DFT results

We ran DFT-PBEsol on TaNi3Cu3Ga [Pmmm] and found that its first-shell Ta bond distance (max.) is 2.663 angstrom. When a 2D slab of Mo2Se2TeS is calculated with DFT-r2SCAN, the calculated bandgap energy is 0.0 eV. When Cd4Sn2SiGeO12 [R-3] is calculated with r2SCAN+rVV10, the atomic volume is 11 Å^3/atom. When PbSi3C4 [Amm2] (Imm2 order) is calculated with PBE+D3, the calculated bandgap energy is 0.6 eV. We ran DFT-PBEsol on HfWO5 [Pm] and found that its atomic volume is 14 Å^3/atom. When TaMo3S8 [Imm2] (+1.5% biaxial strain in the (010) plane) is calculated with r2SCAN+D3(BJ), the atomic volume is 19 Å^3/atom. When Ag2Cl3 [R-3c] is calculated with PET-OMAD-S (machine-learned potential), the atomic volume is 22 Å^3/atom. When hafnium dioxide [Pca21] is calculated with HSE06@PBE, the calculated E_g (direct) is 6.584 eV. Experiment gives HfO2 (monoclinic, P21/c) a smallest direct gap of 5.61 eV (powder, 300 K, diffuse reflectance). When hafnium titanate [P-4m2] is calculated with DFT-PBE, the density is 7.506 g/cc, the average nearest-neighbor distance is 1.980 angstrom, the a-axis length is 3.498 angstrom, the c-axis length is 5.250 angstrom and the mean Ti-site bond distance (CN = 4) is 1.955 angstrom. Experimentally, HfTiO4 (Pbcn) has a density of 7.21 g/cm³. We ran DFT-PBEsol on ZrCrN2 [P4/mmm] and found that its formation enthalpy is -1.2 eV/atom. When LiSrTiH6 [F-43m] is calculated with DFT-PBEsol, the magnetization M is 0.1 μB per atom. When MnP-type platinum monogermanide [Pnma] (+3.6% shear strain between [001] and [100]) is calculated with DFT-PBE, the DOS near E_F (about ±0.2 eV) is 0.257 states/eV per atom, the strain energy per atom is 5.205 meV/atom and the shear stress component is 2.742 GPa.